DFT results

NiNb2O6 (space group Pbcn); rVV10; heat of formation: -2.45 eV per atom
CsInCl3 (space group I4/m); B3LYP; unit-cell parameter a: 7.932 Å; lattice parameter c: 11.477 Å
ScRh3 (space group Pm-3m); r2SCAN+rVV10; heat of formation: -0.64 eV per atom; vs measured: formation enthalpy -206.8 kJ/mol (powder, direct synthesis calorimetry)
C15 LuFe2 (space group Fd-3m); GGA-PBEsol; heat of formation: -0.15 eV per atom
tetragonal thallium indium ditelluride (space group I4/mcm); r2SCAN+D3; volume per atom: 33.2 A^3/atom; vs measured: volume 32.28 Å³/atom (diffraction)
thenardite (sodium sulfate) (space group Fddd), on the r2SCAN structure; G₀W₀@r2SCAN; computed VBM–CBM gap: 9.20 eV
double perovskite cesium sodium iron chloride (space group Fm-3m); revTPSS; unit-cell parameter a: 10.423 Å; vs measured: a = 10.34 Å (300 K, diffraction)
Mn3Ta2O8 (space group I41/a); r2SCAN+rVV10; site-resolved spin magnetic moment of Mn: 4.20 μB